Simulation summary

formula, symmetry, case, experimental value, functional, remark, result
VCrN2, "Pmm2, No. 25", -, -, PBE, -, computed VBM–CBM gap 0.00 eV
Ti4Co7Ge3Si3, "R3m, No. 160", -3% isotropic strain within the (0001) plane, -, r2SCAN, -, a 10.30 angstrom; lattice parameter c 6.637 angstrom; mass density 7.400 g/cc; mean nearest-neighbour distance 2.332 angstrom; shortest Co–neighbor distance in the first coordination shell 2.229 angstrom; maximum distance from Co to its first-shell neighbors 2.699 angstrom
HfWO5, Pmn21, -, -, PBE, -, "mass density 7.223 g/cc; mean nearest-neighbour distance 1.903 angstrom; a 3.861 angstrom; b 3.947 angstrom; lattice parameter c 13.35 angstrom; ⟨dNN⟩ (Hf site, 5-fold coordination) 2.048 angstrom"
NbWMoS6, -, sheet, -, LDA, -, formation energy from the elements -1.08 eV per atom
Ni2MnIn, "Fm-3m, No. 225", -, saturation moment per atom = 1.11 μB (L2_1), PBEsol, -, magnetization M 1.04 μ_B/atom
Nb2AsP, Imm2, -1.5% biaxial strain in the (001) plane, -, LDA, -, average volume per atom 15.8 Å³/atom
2H-WSe2, "P6_3/mmc, No. 194", +0.8% isotropic strain within the (0001) plane, unstrained WSe2 (P63/mmc): highest zone-centre phonon = 310 cm⁻¹ (resonant Raman scattering), PBE+D3(BJ), without LO-TO splitting, highest optical phonon frequency at Γ 303 cm-1
RuNi4Si10, "Immm, No. 71", -, -, PET-OMat-S (machine-learned potential), -, GH 44.49 GPa; aggregate Young's modulus Y (VRH) 121.9 GPa; VRH Poisson's ratio 0.370; aggregate compressional wave velocity VP 6.563 km s⁻¹; transverse wave speed cT in a polycrystalline solid 2.984 km s⁻¹; Debye temperature from elastic wave velocities 418.9 K
A15 V3Pb, "Pm-3n, No. 223", uniaxial [111] strain of +0.8%, -, SCAN, -, "near-Fermi-level density of states (DOS, window half-width ≈ 0.2 eV) 1.136 states/eV per atom"
rock-salt VC, -, -, -, PBE, -, compression modulus 307 GPa
hexagonal CsMgCl3, "P6_3/mmc, No. 194", -, -, LDA, -, average electron effective mass 0.34 m_0
CdPbO2, "P4mm, No. 99", at a pressure of 4.5 GPa, -, rev-vdW-DF2, -, average volume per atom 15.9 Å³/atom
Mo4S7Se, P3m1, at 2 GPa, -, GLLB-SC, -, average electron effective mass 0.60 m_0
AlN, "F-43m, No. 216", -, "band gap = 5.34 eV (zinc blende, indirect)", GW (G₀W₀@PBE), -, computed VBM–CBM gap 4.64 eV
Ba2HfRuO6, "P4/mmm, No. 123", -0.8% isotropic strain within the (001) plane, -, r2SCAN, not the ground state, "near-Fermi-level density of states (DOS, window half-width ≈ 0.2 eV) 0.175 states/eV per atom; spin polarization near EF -87.49 %; maximum local spin moment 1.424 μB; ⟨σ∥⟩ (tension positive) -2.504 GPa"
AlCu, P-6m2, +1% uniaxial strain along [1-100], -, EAM (force field), -, strain energy 0.503 meV atom⁻¹; uniaxial stress (tension positive) 1.213 GPa
In2AsP, "P-4m2, No. 115", "+2.4% biaxial strain in (001), no Poisson relaxation", -, PBEsol, -, softest optical mode frequency at q = 0 (negative if unstable) 60.38 cm-1
RhRuAl2, "P4/mmm, No. 123", fixed RhCoAl2 cell, -, PBE, -, "near-Fermi-level density of states (DOS, window half-width ≈ 0.2 eV) 0.371 states/eV per atom; average Fermi velocity 6.208 10⁵ m/s"
Lu2InGaO6, "P-3m1, No. 164", fixed Sc2InGaO6 cell, -, PBEsol, -, average electron effective mass 0.26 m_0
Cs5Sr2As3, "I4/mmm, No. 139", -, -, PBE, -, a 5.703 angstrom; lattice parameter c 26.67 angstrom; mass density 4.075 g/cc; mean nearest-neighbour distance 3.587 angstrom; shortest Cs–neighbor distance in the first coordination shell 3.792 angstrom; maximum distance from Cs to its first-shell neighbors 4.033 angstrom
MgCuAl2, Cmcm, -, -, PBEsol, -, "near-Fermi-level density of states (DOS, window half-width ≈ 0.2 eV) 0.275 states/eV per atom"
HgMnSe2, "R3m, No. 160", -, -, PBE, -, maximum local spin moment 4.217 μB
SrAuAs, "P6_3/mmc, No. 194", -, -, PET-OMat-S (machine-learned potential), -, average volume per atom 25.5 Å³/atom
Ni2HgSe3, "P-3m1, No. 164", -, -, PET-OMat-S (machine-learned potential), -, formation energy from the elements -0.26 eV per atom